First-principles data

Within HSE06, orthorhombic In2TeS (Pmn21) (uniaxially strained by -1% along [001]) is found to have a calculated band gap of 1.9 eV.
tetragonal Sr4CuAu (P4/mmm) was studied in PET-OMat-S (machine-learned potential), where its formation energy equals -0.2 eV/atom.
Within rVV10, hexagonal TlGaSSe (P63mc) (+2.4% (0001) biaxial strain) (remark: without LO-TO splitting) is found to have a highest zone-center phonon frequency of 245 cm-1.
In experiments on MgMoO4 (C2/m), the volume is 13.23 Å³/atom (293 K, diffraction). MgMoO4 (I41/a) was studied in PBEsol, where its volume equals 11 Å³/atom.
Within MACE-MPA-0 (machine-learned potential), triclinic InGaSb2O8 (P-1) (remark: without LO-TO splitting) is found to have a highest zone-center phonon frequency of 750 cm-1.
trigonal CaMn2As2 (P-3m1) (+2% (0001) biaxial strain) was studied in HSE06 (remark: not the ground state), where its largest spin moment on one atom equals 4.616 μB, its energy relative to the unstrained cell equals 7.300 meV/atom and its mean in-plane stress, positive in tension equals 2.467 GPa.
monoclinic Y4AlGaN6 (C2/m) was studied in r2SCAN+D3(BJ), where its formation energy equals -1.4 eV/atom.
tetragonal HfNb2Ru3 (P4/mmm) was studied in PET-OMat-S (machine-learned potential), where its lowest optical phonon at the zone centre (negative if imaginary) equals 77.49 cm⁻¹.
monoclinic PtGe3Se4Te4 (Cm) was studied in rVV10, where its density equals 6.604 g/cm³, its mean distance to the nearest neighbour equals 2.672 Å, its lattice constant a equals 11.37 Å, its lattice constant b equals 7.940 Å, its lattice constant c equals 8.798 Å and its β of the conventional cell equals 128.3 °.
Within HSEsol, tetragonal LaTi2Ga2 (I4/mmm) (at the lattice parameters of LaSc2Ga2) is found to have a net magnetic moment of 0.6 μB/atom.
rhombohedral Zr2Ir3Cd2 (R-3m) (uniaxially strained by +1.2% along [1-100]) was studied in PBEsol, where its density of states within about 0.2 eV of the Fermi level equals 0.502 states/eV per atom, its energy relative to the unstrained cell equals 1.275 meV/atom and its uniaxial stress, positive in tension equals 1.798 GPa.
Within vdW-DF, Lu2Te3 (P21/m) is found to have a volume of 36 Å³/atom.
As measured, AgGaS2 (I-42d) has a highest zone-centre phonon of 368.3 cm⁻¹ (E(TO) mode). chalcopyrite AgGaS2 (I-42d) was studied in HSE06 (remark: without LO-TO splitting), where its highest zone-center phonon frequency equals 361 cm-1.
monoclinic Hf2ZrTiS4Se4 (C2/m) was studied in rVV10, where its bulk modulus equals 38 GPa.
Cs3NaMoWO8 (P3m1) (+0.5% biaxial strain in the (0001) plane) was studied in r2SCAN (remark: without LO-TO splitting), where its highest zone-center phonon frequency equals 939 cm-1.
tetragonal Y3Ir2Zn (P4/mmm) (at the lattice parameters of Y3Ir2Au) was studied in LDA (remark: doubtful), where its density of states within about 0.2 eV of the Fermi level equals 0.517 states/eV per atom.
In the lab, unstrained MnAl (τ, P4/mmm) shows an ordered moment of 1.94 μB (for Mn). Within PBEsol, cubic manganese aluminum (Pm-3m) (+1% (111) biaxial strain) is found to have a density of states within about 0.2 eV of the Fermi level of 1.065 states/eV per atom, a mean Fermi velocity of 2.553 10⁵ m/s, a spin polarisation near the Fermi level of -82.78 %, a largest spin moment on one atom of 1.846 μB, an energy relative to the unstrained cell of 2.525 meV/atom and a mean in-plane stress, positive in tension of 3.317 GPa.
Within r2SCAN+D3(BJ)-ATM, trigonal Al4PAsSb2 (P3m1) is found to have a hole mass (harmonic mean over directions) of 0.291 m_e.
Zr2CuB2 (Cmmm) was studied in PBEsol (remark: without LO-TO splitting), where its highest zone-center phonon frequency equals 802 cm-1.
Within HSE06, Ti3Cu3SiGe2 (P-62m) is found to have a formation energy of -0.5 eV/atom.
Within rVV10, tetragonal TlIn3F4 (I4mm) (remark: doubtful: the cell and its end members may not have kept one structure) is found to have an energy of mixing from TlF and InF in the P4/nmm structure of -4.529 meV/atom.
Within OFR2, Ca2PtIn (P4/mmm) is found to have a formation energy of -0.7 eV/atom.
monoclinic Cs2HgGeS4 (C2) (at the lattice parameters of Cs2HgSnS4) was studied in r2SCAN (remark: without LO-TO splitting), where its highest zone-center phonon frequency equals 402 cm-1.
In experiments on Pd2Si (P-62m), the formation enthalpy is -240 kJ/mol (298 K). Within optB86b-vdW, Fe2P-type dipalladium silicide is found to have a formation energy of -0.7 eV/atom.
Within PET-OMat-S (machine-learned potential), tetragonal Cr8Al3C (P422) is found to have a bulk modulus of 164 GPa.
Within TPSS, monoclinic Si6GeCSn4 (C2) (+1.2% (001) biaxial strain) is found to have a density of states within about 0.4 eV of the Fermi level of 0.141 states/eV per atom.
Within PBEsol, rhombohedral magnesium germanium nitride (R-3m) is found to have a shear modulus (Hill average) of 152.4 GPa, a Young's modulus (Hill average) of 363.8 GPa, an elastic constant C11 of 454.4 GPa, an elastic constant C12 of 114.2 GPa, an elastic constant C13 of 54.00 GPa and an elastic constant C33 of 432.4 GPa.
Within r2SCAN, tetragonal Cs2PtF4Cl2 (I4/mmm) (uniaxially strained by -1% along [001]) (remark: without LO-TO splitting) is found to have a highest zone-center phonon frequency of 561 cm-1.
Within rVV10, trigonal HfVPtS6 (P3m1) (at the lattice parameters of HfNbPtS6) is found to have a lowest optical phonon at the zone centre (negative if imaginary) of -156.4 cm⁻¹.
orthorhombic CGe (I212121) was studied in mBEEF, where its density of states within about 0.2 eV of the Fermi level equals 0.018 states/eV per atom.
Within HSE06, monoclinic AgZn4Al2 (C2/m) (at the lattice parameters of MgZn4Al2) is found to have a calculated band gap of 0.0 eV.
As measured, Cu2ZnSiS4 (Pmn21) has a smallest direct gap of 3.32 eV (wurtz-stannite, 300 K). Within HSE06, orthorhombic CZSiS is found to have a calculated smallest direct gap of 2.684 eV.